## SrTe2 in Pnma, orthorhombic, Se-on-Te substitution (8-fold site), 12.5% Se-doped
evGW0@PBEsol results
calculated width of the largest electronic gap close to E_F: 0.825 eV
calculated gap between the highest occupied and lowest unoccupied levels: 0.825 eV

## GeSb2Se2Te2 in Cm, monoclinic
hybrid DFT (HSE06) results
calculated width of the largest electronic gap close to E_F: 0.326 eV
calculated gap between the highest occupied and lowest unoccupied levels: 0.326 eV

## Sn2La2O7 in Fd-3m, cubic
r2SCAN+D3(BJ)-ATM results
calculated width of the largest electronic gap close to E_F: 3.571 eV
calculated gap between the highest occupied and lowest unoccupied levels: 3.571 eV
lab value: optical gap 3.93 eV (cubic, hydrothermal powder, 13 nm crystallites, from absorption edge, UV-vis diffuse reflectance)

## Ga7As5Sb2 in P1, triclinic, neutral O interstitial defect, 28 atoms per supercell
AK13 results
calculated width of the largest electronic gap close to E_F: 0.787 eV
calculated gap between the highest occupied and lowest unoccupied levels: 0.787 eV

## β-GaAgO2, P-on-O substitution (3-fold site), 1 of 16 replaced
HISS results
calculated width of the largest electronic gap close to E_F: 1.494 eV
calculated gap between the highest occupied and lowest unoccupied levels: 1.494 eV
total spin magnetic moment of the cell: 1 Bohr magnetons
highest spin moment of any atom: 0.348 Bohr magnetons
lab value: undoped GaAgO2 (Pna21): band gap 2.19 eV (powder)

## In3Ga3Al2P8 in Pmm2
DFT (r2SCAN) results
calculated width of the largest electronic gap close to E_F: 1.711 eV
calculated gap between the highest occupied and lowest unoccupied levels: 1.711 eV

## AlBrI2 in Cm, monoclinic, neutral I on the Br site, 36 atoms per supercell
DD-PBE0 results
calculated width of the largest electronic gap close to E_F: 4.443 eV
calculated gap between the highest occupied and lowest unoccupied levels: 4.443 eV

## Mg7ZnO8 in Cm, S substituting for O (site 3 of 8), 1 in 32
hybrid DFT (HSE06) results
calculated width of the largest electronic gap close to E_F: 4.168 eV
calculated gap between the highest occupied and lowest unoccupied levels: 4.168 eV